Compound, Space group, Case, Theory, Remark, Result, expt.
(110)-oriented tetragonal SiS2 surface, "I-42d, #122", 13.3 Å thick, PBE+D3(BJ), -, E_vac − E_CBM 4.31 eV, -
TiNiSi2, "Pmmn, #59", -, PBEsol, -, mean atomic volume 13.0 Å^3/atom, -
(11-20)-oriented NaCaLaI6 surface, "P312, #149", 7.9 Å thick, PBE, -, ionization potential 6.35 eV, -
(100)-oriented Ge2Si surface, "Pmn2_1, #31", 4.0 Å thick hydrogen-passivated film, HSE06, -, calculated band gap 2.88 eV, -
Ba2CaHfZr2O9, "Amm2, #38", -, PBE, -, mean atomic volume 14.8 Å^3/atom, -
zinc-blende MgSe, F-43m, "(110) surface, 6.3 Å film", rSCAN, doubtful: it includes the strain energy of another functional's geometry, surface energy 0.55 J/m2, -
brucite (MgH2O2), -, -, PET-MAD-S 1.6+D3(BJ) (machine-learned potential), -, mean atomic volume 7.8 Å^3/atom, volume = 8.15 Å³/atom (diffraction)
MoVS4, P-6m2, "P substituting for S (next to 3 Mo), 1 in 16", LDA, -, "near-Fermi-level density of states (DOS, window half-width ≈ 0.4 eV) 0.474 states/eV per atom; spin polarization near the Fermi level -9.66 %; net spin magnetization integrated over the cell 1.844 μB; highest spin magnetic moment among all atomic sites 0.471 μB", -
Mg2Cd3ZnO6, C2/m, -, PBE, -, "E_mix (ref. Mg5ZnO6 and Cd5ZnO6, both C2/m) 30.36 meV/atom", -
CaInAl2As, "P3m1, #156", "neutral antisite arsenic on the calcium sublattice, periodic cell with 30 atoms", PBE, -, "near-Fermi-level density of states (DOS, window half-width ≈ 0.4 eV) 0.405 states/eV per atom", -
WMo3S6Se2, P3m1, "As substituting for Se (next to 3 W), 1 in 6", MACE-MPA-0+D3(BJ) (machine-learned potential), -, substitution energy E_sub 1.05 eV, -
(010)-oriented Ta6CN5 surface, "Amm2, #38", 13.7 Å thick, RPBE, -, "near-Fermi-level density of states (DOS, window half-width ≈ 0.2 eV) 0.310 states/eV per atom", -